According to r2SCAN+U, Ra₂MnSiO₆ in P3̄m1, no. 164 has a largest local moment of 2.61 Bohr magnetons, a saturation magnetization of 0.00 T and a lowest energy among non-FM spin configurations, referenced to FM of -3 meV per magnetic atom.

According to r2SCAN+rVV10, TlAg₂SrTe₄ in I4mm, no. 107 has a formation energy of -0.62 eV atom⁻¹.

When LaFeNi4 (alloy, P6/mmm) is measured, the ordered moment is 2.11 μB (for Fe, 20 K, neutron powder diffraction). At the r²SCAN level, LaFeNi₄ in Cmmm, no. 65 shows a largest local moment of 2.96 Bohr magnetons, a saturation magnetization of 0.56 T, a spin polarization ratio at the Fermi energy (absolute value) of 40 % and a lowest energy among non-FM spin configurations, referenced to FM of 56 meV per magnetic atom.

According to r2SCAN+rVV10, CuBe₂GaTe₄ in I4̄2m, no. 121 has a volume of 24.6 Å3/atom.

At the r²SCAN level, ScPd₂Au₇ in Cmmm, no. 65 shows a volume of 17.1 Å3/atom.

At the r2SCAN+rVV10 level, In2GaAl2P5 in I-4m2 shows a formation energy of -0.52 eV atom⁻¹.

According to HSE06, Cs2BaSrI6 in C2/m has a computed direct band gap of 4.77 eV.

At the r²SCAN level, CsRbPa₂Se₆ in Amm2, no. 38 shows a net magnetization of 0.00 μ_B/atom.

In the lab, NiCr2O4 (Fddd) shows an ordered moment of 1.83 μB (for Ni, 2 K, neutron powder diffraction). In the lab, NiCr2O4 (spinel, Fd-3m) shows a saturation moment per atom of 0.043 μB. At the r2SCAN+U level, NiCr₂O₄ in Imma, no. 74 (remark: the magnetic order is undecided) shows a largest local moment of 2.43 Bohr magnetons, a saturation magnetization of 0.16 T and a lowest energy among non-FM spin configurations, referenced to FM of -50 meV per magnetic atom.

Experimentally, Ni(SCN)2 (C2/m) has a formation enthalpy of 22.8 kcal/mol (298 K). At the r2SCAN+rVV10 level, Ni(SCN)2 in C2/m shows a formation energy of 0.10 eV atom⁻¹.

According to r²SCAN, NaCaSb in F-43m has a formation energy of -0.96 eV atom⁻¹.

According to r²SCAN, LiTlO₂ in P4₁2₁2, no. 92 has a formation energy of -1.23 eV atom⁻¹.

According to r2SCAN+rVV10, TlHg₂ScF₆ in Pmmm, no. 47 has a volume of 17.1 Å3/atom.

When NiTiO3 (R-3) is measured, the volume is 10.08 Å³/atom (diffraction). According to r²SCAN, NiTiO3 in R3c has a volume of 10.0 Å3/atom.

According to r²SCAN, Y₂MnCo₃ in C2/c, no. 15 has a largest local moment of 3.29 Bohr magnetons, a saturation magnetization of 0.74 T, a spin polarization ratio at the Fermi energy (absolute value) of 35 % and a lowest energy among non-FM spin configurations, referenced to FM of 95 meV per magnetic atom.

According to r2SCAN+rVV10, Na₆PdI₈ in I4/mmm, no. 139 has a formation energy of -1.19 eV atom⁻¹.

According to r2SCAN+D4, BiBO₃ in R3m, no. 160 has a formation energy of -1.98 eV atom⁻¹.

According to r2SCAN+rVV10, Na₄CuO₄ in I4/m, no. 87 has a volume of 12.8 Å3/atom.

According to r2SCAN+U, Fe₃GeO₆ in Ima2, no. 46 has a largest local moment of 3.92 Bohr magnetons, a saturation magnetization of 0.97 T, a spin polarization ratio at the Fermi energy (absolute value) of 100 % and a lowest energy among non-FM spin configurations, referenced to FM of -110 meV per magnetic atom.

At the r²SCAN level, NaGa₂Bi₂ in P6₃/mmc, no. 194 shows a formation energy of -0.13 eV atom⁻¹.

When NaAl(CO3)(OH)2 (Imma) is measured, the formation enthalpy is -1964 kJ/mol (dawsonite, 298.15 K). According to r2SCAN+rVV10, NaAl(CO₃)(OH)₂ in Imma, no. 74 has a formation energy of -2.00 eV atom⁻¹.

According to r²SCAN, Hf5CuSb3 in P63/mcm has a formation energy of -0.55 eV atom⁻¹.

At the r²SCAN level, NiBeSi in Pnma, no. 62 (spin-unpolarized) shows a theoretical density of 5.24 g/cm³, a cohesive energy of 4.66 eV atom⁻¹ and an electronic DOS g(E_F) of 0.137 per eV per atom.

At the r2SCAN+D3 level, Bi₃SbTe₃ in R3m, no. 160 shows a formation energy of -0.20 eV atom⁻¹.